DFT results

Compound & Symmetry & Case & expt. & Theory & Remark & Result \\
\hline
AgCd$_2$Y$_3$ & P4/mmm, tetragonal & - & - & PET-MAD-S 1.6 (machine-learned potential) & - & single-crystal elastic constant C44 38.76 GPa; VRH Poisson's ratio 0.299; longitudinal acoustic velocity (polycrystalline average) 3.971 km s⁻¹; transverse elastic wave velocity in the polycrystal 2.127 km s⁻¹; elastic-constant Debye temperature T$_D$ 240.9 K \\
Mg$_2$PN$_3$ & Cmc2$_1$, orthorhombic & under biaxial strain of +2% in the (100) plane & - & PBEsol & - & minimum optical phonon frequency ω$_{min}$ at the Γ point (imaginary modes negative) 218.5 cm-1; mean electronic dielectric constant ε$_∞$ 4.339; n$_{avg}$ (long-wavelength limit, mean over directions) 2.083 \\
Zn$_2$Rb$_2$OSe$_2$ & C2/m, monoclinic & -2% uniaxial strain parallel to [100] & - & PBEsol & - & energy difference ΔE with respect to the unstrained lattice 2.518 meV per atom; uniaxial tensile stress (negative in compression) -1.733 GPa \\
NbSiC & P4/nmm, tetragonal & - & - & PBEsol & - & density of states within about 0.2 eV of the Fermi energy 0.456 states/eV per atom; direction-averaged Drude plasma frequency 8.199 eV; in-plane Drude plasma frequency 6.985 eV; Drude ħω_p (c-axis component) 10.20 eV; ρ × λ (directional average) 6.191 10⁻¹⁶ Ω m²; basal-plane resistivity scaling figure of merit (ρ$_{0λ}$) 8.391 10⁻¹⁶ Ω m² \\
ordered Sn$_{0.8}$Ge$_{0.1}$Si$_{0.1}$ & I$\bar{4}$, tetragonal & - & - & LDA & without LO-TO splitting & highest Γ-point phonon frequency 330 cm-1 \\
RhTiP & F$\bar{4}$3m, cubic & - & - & MS2 & - & average volume per atom 15.7 Å3/atom \\
PbSn$_4$GeSi$_2$ & I$\bar{4}$, tetragonal & - & - & r²SCAN+SOC & - & average volume per atom 30.0 Å3/atom \\
Ti$_2$WS$_2$Se$_4$ & Cm, monoclinic & - & - & rVV10 & - & average volume per atom 21.1 Å3/atom \\
V$_3$Si$_2$Ge$_4$ & C2, monoclinic & - & - & PBEsol & - & average volume per atom 13.6 Å3/atom \\
MgSr$_5$ & P$\bar{6}$m2, hexagonal & - & - & PET-OMAD-S (machine-learned potential) & - & enthalpy of formation 0.05 eV per atom \\
NiCuP & F$\bar{4}$3m, cubic & - & - & WC & - & enthalpy of formation -0.21 eV per atom \\
C49 hafnium disilicide & Cmcm, orthorhombic & under 16 GPa pressure & HfSi2 (Cmcm) at ambient pressure: volume = 16.23 Å³/atom (diffraction) & r²SCAN+SOC & - & average volume per atom 14.6 Å3/atom \\
PdFeZr$_2$ & P4/mmm, tetragonal & - & - & HSEsol & - & magnetization M 0.36 μB per atom \\
Eu$_3$LaPo$_4$ & Pm$\bar{3}$m, cubic & - & - & r²SCAN & - & magnetization M 2.66 μB per atom \\
MgSn2S2Se & Immm & - & - & LDA & - & average volume per atom 22.2 Å3/atom \\
TiMoS3Te & P3m1 & at 4 GPa & - & HSEsol & - & largest on-site spin moment 0.514 Bohr magnetons \\